Simulation summary

In experiments on RbAuO2 (Cmcm), the volume is 20.89 Å³/atom (diffraction). According to r²SCAN, RbAuO2 in Cmcm has an atomic volume of 21.6 Å3/atom. According to r²SCAN, BaCu3O4 in P4/mmm (remark: the magnetic order is undecided) has a maximum magnetic moment on an individual atom of 0.57 μB, a μ0M of 0.00 T, a magnitude of the spin polarization at the Fermi level of 0.0 % and an energetic preference for ferromagnetism over the lowest-lying alternative ordering of -32 meV per magnetic atom. According to r²SCAN, Mg2Ag3 in P4_2/m has an atomic volume of 18.0 Å3/atom. According to r²SCAN+U, Mn4O5 in P2_1/m has an E_f of -2.00 eV atom⁻¹. According to r²SCAN+rVV10, AcFeSi in P4/nmm has a maximum magnetic moment on an individual atom of 2.40 μB, a μ0M of 0.00 T, a magnitude of the spin polarization at the Fermi level of 0.0 % and an energetic preference for ferromagnetism over the lowest-lying alternative ordering of -134 meV per magnetic atom. According to r²SCAN+rVV10, LiTl2RhCl6 in P-3m1 has an E_f of -1.32 eV atom⁻¹. At the r²SCAN level, Na3Co3Ge2O10 in C2/m shows an E_f of -1.71 eV atom⁻¹. According to GGA-PBE, K5Te3 in I4/m has a theoretical minimum direct band gap of 0.23 eV. At the r²SCAN level, Fe5O6F2 in Imm2 (remark: the magnetic order is undecided) shows a net magnetization of 1.08 μB per atom. Experimentally, CePO4 (P21/c) has a volume of 12.48 Å³/atom (diffraction). According to r²SCAN+U, CePO4 in P21/m has an atomic volume of 13.1 Å3/atom. At the r²SCAN+rVV10 level, TlPbBr2Cl in Cmcm shows a net magnetization of 0.00 μB per atom. At the r²SCAN+rVV10 level, Ag2PdI6 in P-31m shows a crystallographic density Dx of 5.90 g/cc, an energy relative to competing phases of 35 meV per atom and an atomisation energy per atom of 2.35 eV atom⁻¹. At the r²SCAN+rVV10 level, Cs2NaMoCl6 double perovskite in Fm-3m shows a crystallographic density Dx of 3.59 g/cc and an atomisation energy per atom of 3.62 eV atom⁻¹. According to r²SCAN, Pd2IBrCl2 in Pc has an atomic volume of 27.1 Å3/atom. At the GGA-PBE level, Li5ScCu2 in P4/mmm shows a net magnetization of 0.00 μB per atom. At the r²SCAN level, CaLu4ON4 in I4/mmm shows an E_f of -2.29 eV atom⁻¹. At the r²SCAN level, La2Be2O5 in Ima2 shows an atomic volume of 11.3 Å3/atom. At the PBEsol+DMFT at 600 K with a fixed double counting level, Co3Ni2Rh in Amm2 (double counting: fixed, kelvin: 600) shows a magnetic-ion contribution to the states at the poorer edge of the DMFT gap (0 if there is no gap or a wide band sets it) of 0.0 %. At the r²SCAN level, NiCrSbO6 in P4_2nm shows an E_f of -1.57 eV atom⁻¹. According to GGA-PBE, 2H-CuAlO2 in P63/mmc has an E_f of -2.04 eV atom⁻¹. At the r²SCAN+U+rVV10 level, Ra4CrO5 in Cmcm shows a net magnetization of 0.00 μB per atom. At the GGA-PBE level, Cs4Rb3GdO5 in R3 shows an atomic volume of 31.2 Å3/atom. According to GGA-PBE, PtTe in R-3m has a crystallographic density Dx of 11.19 g/cc, an energy relative to competing phases of -12 meV per atom, an atomisation energy per atom of 4.31 eV atom⁻¹ and a density of states at the Fermi level of 0.48 per eV per atom. At the G₀W₀@r²SCAN, before the exciton level, K2MgMo2O8·2H2O in P-1 shows a one-shot GW bandgap before subtracting the exciton binding energy of 7.46 eV. At the r²SCAN level, LaRuSbO6 in P312 shows a crystallographic density Dx of 6.08 g/cc, an energy relative to competing phases of 33 meV per atom and an atomisation energy per atom of 5.40 eV atom⁻¹. According to r²SCAN+rVV10, Mg3ZnS3Br2 in P3m1 (no spin) has an atomic volume of 20.9 Å3/atom. At the PBE against the same structure level, Mg(OH)2 in Fdd2 (compare: structure) shows a PBE energy above the lower-lying structure in the trial's report of 46 meV per atom. At the r²SCAN level, K2CuO2 in Ibam shows an E_f of -1.07 eV atom⁻¹. At the r²SCAN level, Gd3Pt13Pb2 in Imm2 shows a theoretical band gap Eg of 0.00 eV. At the r²SCAN level, ScMnFe4Si4 in Pmc21 shows a maximum magnetic moment on an individual atom of 3.77 μB, a μ0M of 0.00 T and an energetic preference for ferromagnetism over the lowest-lying alternative ordering of -51 meV per magnetic atom. According to r²SCANh, Li5SbS in P4/mmm has a theoretical minimum direct band gap of 2.19 eV, a theoretical SOC-corrected band gap of 1.43 eV, a crystallographic density Dx of 2.68 g/cc and an energy relative to competing phases of 57 meV per atom. According to r²SCAN, BaZnBiAs in I4/mmm (no spin) has an E_f of -0.78 eV atom⁻¹.